We ran PBEsol on WCl$_3$ (space group #221) (remark: doubtful: a missing or small moment may come from starting with too little spin, or none) and found that its theoretical band gap is 0.00 eV.
When Hg4SnS5 (space group R-3m) is calculated with r²SCAN+rVV10, the theoretical band gap is 0.00 eV.
We ran r²SCAN on Pb2ZrO2Se2 (space group I4/mmm) (+1% uniaxial strain along [110]) and found that its theoretical band gap is 1.50 eV.
When Ta2Co2AlP (space group I-42d) is calculated with HSE06, the theoretical band gap is 1.18 eV.
In experiments on MoTe2 (P21/m), the band gap is 0.01 eV (film, 1 layer, Arrhenius fit of resistance near charge neutrality). We ran optPBE-vdW on β-MoTe$_2$ (+1.12% shear strain between [001] and [010]) and found that its theoretical band gap is 0.00 eV.
When ordered Mg$_{0.2}$Hg$_{0.8}$S$_{0.6}$Se$_{0.4}$ (space group #160) is calculated with LDA, the theoretical band gap is 0.00 eV.
When CO$_2$ (space group #136) is calculated with SCAN0, the theoretical band gap is 9.46 eV.
Experiment gives unstrained BN (hexagonal, P63/mmc) a band gap of 6.4 eV (approximate). When BN (space group #42) (+4.5% shear strain between [100] and [010]) is calculated with r²SCAN+rVV10, the theoretical band gap is 3.84 eV.
When Ni$_4$ZrSb (space group #216) (-1.2% biaxial strain in the (001) plane) is calculated with HSE03, the theoretical band gap is 0.00 eV.
When Nb$_3$Si$_5$C$_8$ (space group #156) (at 6 GPa) is calculated with HSE06, the theoretical band gap is 0.00 eV.
When AuCu5Sn6 (space group C2/m) (+2.25% shear strain between [001] and [010]) is calculated with PBEsol, the theoretical band gap is 0.00 eV.
We ran HSE06 on NaNCO (space group #160) and found that its theoretical band gap is 5.88 eV.
When PbMg$_3$SrN$_4$ (space group #8) (-3% uniaxial strain along [001]) is calculated with TM, the theoretical band gap is 0.48 eV.
We ran r²SCANh on MgZnHg4Se6 (space group Cm) and found that its theoretical band gap is 0.75 eV.
When C$_2$N$_4$O$_4$S$_3$ (space group #15) (-3% biaxial strain in the (001) plane) is calculated with DD-r²SCANH, the theoretical band gap is 3.87 eV.
We ran HSE06 on ordered Ga$_{0.5}$In$_{0.5}$P$_{0.5}$As$_{0.5}$ (space group #25) and found that its theoretical band gap is 1.14 eV.